| Compound | Symmetry | System | Theory | IP [eV] | expt. |
|---|---|---|---|---|---|
| Ag3VSe2S2 | Cmm2 | (201) surface, ending in V over 2 S, from the bulk band edges | HSE06 hybrid DFT | 4.9 | - |
| (1 1 0)-oriented Cu2ZnSiTe3S surface | Cm | outermost layer a half-occupied layer of Zn, subsurface Te, from the bulk band edges | HSE06 hybrid DFT | 5.2 | - |
| (1 1 2)-oriented Pd2OCl2 surface | I4_1/amd | outermost layer Cl, subsurface a half-occupied layer of Pd and PdO, from the bulk band edges | r2SCAN meta-GGA | 6.0 | - |
| (0001)-oriented Li8PbO6 surface | R-3 | outermost layer 3 Li, subsurface 3 O, from the bulk band edges | HSE06 hybrid DFT | 5.0 | - |
| TiO2(B) | C2/m | (001) surface, ending in O over O and Ti2O, from the bulk band edges | r2SCAN meta-GGA | 7.5 | TiO2 (P42/mnm): ionisation energy 7.36 eV (single crystal, (001) face, photoelectron spectroscopy) |
| (0 1 0)-oriented weberite-type Na2NiCrF7 surface | - | outermost layer NiF (out of NaNiF), subsurface 2 F, from the bulk band edges | HSE06 hybrid DFT | 6.9 | - |
| (0 0 1)-oriented Ba2SiSe4 surface | P2_1/m | outermost layer Ba, subsurface Se, from the bulk band edges | r2SCAN+rVV10 | 4.4 | - |
| (0 1 0)-oriented KBiP2S7 surface | P2_1/c | outermost layer S, subsurface KS, from the bulk band edges | r2SCAN+rVV10 | 5.9 | - |
| (0 1 0)-oriented BaSb2Xe5F22 surface | Fmmm | outermost layer 2 F, subsurface 2 F, from the bulk band edges | HSE06 hybrid DFT | 9.4 | - |
| Sr2YbTaO6 | P21/c | (001) surface, ending in 2 O over YbTa, from the bulk band edges | r2SCAN meta-GGA | 5.3 | - |
| (3 1 1)-oriented AlCr5Se8 surface | F-43m | outermost layer Cr (out of 3 Cr), subsurface 2 Se (out of 3 Se) and Cr, from the bulk band edges | HSE06 hybrid DFT | 4.7 | - |
| (1 0 3)-oriented ordered CuIn0.5Ga0.5Se2 surface | I-42m | outermost layer a half-occupied layer of Cu, subsurface Se, from the bulk band edges | r2SCAN meta-GGA | 4.9 | - |
| (0 0 1)-oriented Cu2FeGeSe4 surface | I-42m | outermost layer a half-occupied layer of Cu, subsurface 2 Se, from the bulk band edges | r2SCAN meta-GGA | 4.9 | - |
| Cs3LaBr6 | C2/c | (100) surface, ending in 1.5 Cs (out of 2 Cs) over 2 Br, from the bulk band edges | r2SCAN+rVV10 | 5.5 | - |
| Ba2NF | R-3m | (10-14) surface, ending in Ba over NF, from the bulk band edges | HSE06 hybrid DFT | 2.5 | - |
| PbZrO3 | Pbam | (001) surface, ending in 2 O over 2 Zr, from the bulk band edges | HSE06 hybrid DFT | 5.7 | - |